optPBE-vdW gives GaAl2BSb4 (Pm) an atomic volume of 27.2 Å3/atom.
BEEF-vdW gives Hg5CdS4Se2 (P1, triclinic) an atomic volume of 27.8 Å3/atom.
hybrid DFT (HSE06) gives TaPt5 (Cmmm) an atomic volume of 15.4 Å3/atom.
r2SCAN+SOC gives SnZnSe (P3m1, trigonal) an atomic volume of 22.5 Å3/atom.
DFT (LDA) predicts that AgZn3 (Cmmm, orthorhombic) has an atomic volume of 14.1 Å3/atom.
PET-MAD-S 1.6 (machine-learned potential) gives AgCuTl2S4 (I-42m) (+1.2% biaxial strain in the (001) plane) an atomic volume of 23.9 Å3/atom.
PBEsol+D3(BJ) gives alpha-Sn (Fd-3m, cubic) (+1.5% biaxial strain in the (001) plane) an atomic volume of 34.1 Å3/atom. Experiment gives unstrained Sn (Fd-3m) a volume of 34.19 Å³/atom (diffraction).
DFT-PBEsol gives Al2TiHf3C2 (P3m1, trigonal) an atomic volume of 15.6 Å3/atom.
DFT-PBEsol gives GaCoPdTi (F-43m, cubic) an atomic volume of 13.4 Å3/atom.
Stillinger-Weber (force field) predicts that ZnHg3Se4 (I-42m, tetragonal) has an atomic volume of 26.7 Å3/atom.
SCAN gives Y3MgN (Pm-3m, cubic) (+3% biaxial strain in the (001) plane) an atomic volume of 23.9 Å3/atom.
DFT-PBEsol gives In3AlAs2P2 (Fmm2) an atomic volume of 25.3 Å3/atom.
PET-MAD-S 1.6 (machine-learned potential) gives Ga2InB2P5 (R3m, rhombohedral) (at 1.5 GPa) an atomic volume of 17.3 Å3/atom.
HSE06+D3 predicts that WCl6 (R-3, rhombohedral) (at 2 GPa) has an atomic volume of 23.9 Å3/atom. Experimentally, WCl6 (R-3) at ambient pressure has a volume of 25.50 Å³/atom (diffraction).
SevenNet-l3i5 (machine-learned potential) predicts that NbTi3CN3 (P4/mmm, tetragonal) has an atomic volume of 10.2 Å3/atom.
DFT-PBEsol predicts that BiCu3S2Te2 (Cmm2, orthorhombic) has an atomic volume of 22.2 Å3/atom.